γ-TiCu, ε$_{biax}$ = -3.6% in the (110) plane
functional: SevenNet-0 (machine-learned potential)
volume: 14 Å³ per atom
lab value: unstrained TiCu (P4/nmm): volume 14.22 Å³/atom (diffraction)

wurtzite ZnS (P63mc), +1.5% biaxial strain in the (0001) plane
functional: PBEsol
volume: 20 Å³ per atom
lab value: unstrained ZnS (P63mc): volume 19.81 Å³/atom (diffraction)

InB$_{2}$N$_{3}$ (#156)
functional: PET-OMAD-S (machine-learned potential)
volume: 9 Å³ per atom

AlBP2 (P-4m2)
functional: WC
volume: 16 Å³ per atom

α-Pt$_{2}$Si, ε$_{biax}$ = +1% in the (001) plane
functional: LDA
volume: 15 Å³ per atom
lab value: unstrained Pt2Si (I4/mmm): volume 15.49 Å³/atom (diffraction)

ZrTiN$_{2}$ (#166)
functional: r2SCAN
volume: 11 Å³ per atom

Hf2WCN2 (No. 156)
functional: r2SCAN
volume: 11 Å³ per atom

Al$_{4}$P$_{3}$As (#115)
functional: PET-MAD-S 1.6 (machine-learned potential)
volume: 21 Å³ per atom